Simulation summary

Formula & Symmetry & System & observed & Theory & Average volume per atom [Å^3/atom] \\
\hline
SnTe & Pnma & +1% uniaxial strain along [010] & unstrained SnTe (Fm-3m): volume 31.45 Å³/atom (diffraction) & BEEF-vdW & 35.6 \\
Fe5Al2C3 & R-3m & - & - & PBEsol & 10.0 \\